Computed values

formula & space group & case & method & remark & result & lab value \\
\hline
CB4Cl6O & R3m & at 2 GPa & HSE06+D3 & - & computed lowest direct band-gap energy E$_{dir}$ 5.342 eV & - \\
N & C222$_{1}$ & under an applied pressure of 2 GPa & DFT (LDA) & - & computed lowest direct band-gap energy E$_{dir}$ 6.711 eV & N2 (Pa-3): optical gap 8.5 eV (film, 6 K, VUV absorption) \\
GaBN$_{2}$ & P3m1 & (0001) in-plane biaxial strain of +2% & DSH & - & computed lowest direct band-gap energy E$_{dir}$ 5.197 eV & - \\
ordered MoTe$_{1.25}$S$_{0.75}$ & Cm & [001]–[010] shear strain: +4.5% & optB88-vdW & - & computed lowest direct band-gap energy E$_{dir}$ 1.011 eV & - \\
C6H12Se2 & P-1 & - & HSE06+D3 & - & computed lowest direct band-gap energy E$_{dir}$ 2.920 eV & - \\
ordered Si$_{0.5}$Ge$_{0.1}$Sn$_{0.4}$ & R3m & - & DFT-HSE06 & doubtful & computed lowest direct band-gap energy E$_{dir}$ 0.296 eV & - \\
K6OSe2 & P-3m1 & +1.5% shear strain between [1-100] and [0001] & DSH & - & computed lowest direct band-gap energy E$_{dir}$ 3.848 eV; median optical transition energy E$_{med}$ 8.035 eV & - \\
ordered AlTe$_{0.5}$Se$_{0.5}$ & P-6m2 & - & HSEsol & - & computed lowest direct band-gap energy E$_{dir}$ 1.889 eV & - \\
LuCaLiF$_{6}$ & P3 & -0.8% [1-100] uniaxial strain & DFT-PBEsol & - & computed lowest direct band-gap energy E$_{dir}$ 7.758 eV & - \\
ordered MoSe$_{0.25}$Te$_{1.75}$ & P3m1 & - & DFT-HSE06 & - & computed lowest direct band-gap energy E$_{dir}$ 0.880 eV & - \\
AuTl$_{5}$O$_{2}$Se & P4/mmm & cell parameters taken from Cs$_{5}$AuO$_{2}$Se & DFT-PBEsol & doubtful: the gap is so narrow that the bands may be crossed or inverted & computed lowest direct band-gap energy E$_{dir}$ 0.104 eV & - \\
C$_{3}$H$_{5}$N$_{5}$ & P2$_{1}$/c & under an applied pressure of 4 GPa & DD-RSH-CAM & - & computed lowest direct band-gap energy E$_{dir}$ 6.551 eV & - \\
vacancy-ordered double perovskite PtCs$_{2}$Cl$_{6}$ & - & +1.6% [110] uniaxial strain & evGW0@r²SCAN & - & computed lowest direct band-gap energy E$_{dir}$ 5.050 eV & unstrained PtCs2Cl6 (Fm-3m): optical gap 2.16 eV (powder) \\
ZrLa$_{2}$PbO$_{6}$ & R32 & - & DD-RSH-CAM & - & computed lowest direct band-gap energy E$_{dir}$ 3.473 eV & - \\
BeAg2PbSe4 & I-4 & - & DFT-HSE06 & - & computed lowest direct band-gap energy E$_{dir}$ 0.630 eV & - \\
HgPbSSe & P2/m & - & HSE03 & - & computed lowest direct band-gap energy E$_{dir}$ 1.984 eV & - \\
PbFCl-type BaFCl & - & - & DFT (LDA) & - & computed lowest direct band-gap energy E$_{dir}$ 5.072 eV & - \\
Mg$_{2}$PbCl$_{6}$ & P-31m & [1-100]–[11-20] shear strain: +3.38% & PBEsol+D3 & - & computed lowest direct band-gap energy E$_{dir}$ 4.122 eV & - \\
AlTeF & P-1 & - & rev-vdW-DF2 & - & computed lowest direct band-gap energy E$_{dir}$ 2.186 eV & - \\
C$_{2}$H$_{6}$Zn & P2$_{1}$/c & - & DD-r²SCANH & - & computed lowest direct band-gap energy E$_{dir}$ 7.300 eV & - \\
CO2 & Pa-3 & - & r²SCAN+D3(BJ) & - & computed lowest direct band-gap energy E$_{dir}$ 7.491 eV & - \\
Mg8SeTe7 & Fmm2 & - & TASK & - & computed lowest direct band-gap energy E$_{dir}$ 4.267 eV & - \\
Al$_{2}$CaAs$_{2}$ & R-3m & [1-100]–[11-20] shear strain: +5.4% & DFT-HSE06 & - & computed lowest direct band-gap energy E$_{dir}$ 1.479 eV; ΔE vs. the undeformed cell 10.78 meV/atom; tangential stress 2.741 GPa & - \\
AlGa$_{3}$In$_{2}$As$_{6}$ & C222 & (001) in-plane biaxial strain of -1.5% & DFT-PBEsol & - & computed lowest direct band-gap energy E$_{dir}$ 0.284 eV & - \\
Li2YScS4 & P2/m & - & PBE0 & - & computed lowest direct band-gap energy E$_{dir}$ 3.330 eV & - \\
BeCdHgSe3 & P3m1 & +1% biaxial strain in the (0001) plane & DFT-HSE06 & - & computed lowest direct band-gap energy E$_{dir}$ 1.238 eV; harmonic mean of the directional hole effective masses 0.260 m_0; ΔE vs. the undeformed cell 1.210 meV/atom; half-trace of the in-plane stress tensor (compression negative) 0.849 GPa & - \\
ordered In$_{0.75}$Ga$_{0.125}$Al$_{0.125}$N & P3m1 & (0001) in-plane biaxial strain of +2.4% & HSE06@PBE & - & computed lowest direct band-gap energy E$_{dir}$ 1.115 eV & - \\
Sb$_{3}$AlN$_{2}$As$_{2}$ & P3m1 & - & DFT (LDA) & - & computed lowest direct band-gap energy E$_{dir}$ 0.186 eV & - \\
AgMg$_{2}$F$_{5}$ & Cmcm & (001) in-plane biaxial strain of -1% & HISS+SOC & - & computed lowest direct band-gap energy E$_{dir}$ 5.271 eV; ΔE vs. the undeformed cell 1.075 meV/atom; half-trace of the in-plane stress tensor (compression negative) -1.378 GPa & - \\
AlLiSiGeO$_{6}$ & P2 & - & DFT-HSE06 & - & computed lowest direct band-gap energy E$_{dir}$ 6.459 eV; harmonic mean of the directional hole effective masses 2.401 m_0 & - \\
AgH$_{4}$C$_{2}$N$_{3}$S$_{2}$ & P2$_{1}$/c & - & HSE06+D3(BJ) & - & computed lowest direct band-gap energy E$_{dir}$ 3.723 eV & - \\
ordered Ca$_{2}$Sn$_{0.5}$Si$_{0.5}$O$_{4}$ & Cmmm & - & DFT-HSE06 & doubtful: two programs disagree under PBEsol & computed lowest direct band-gap energy E$_{dir}$ 5.371 eV & - \\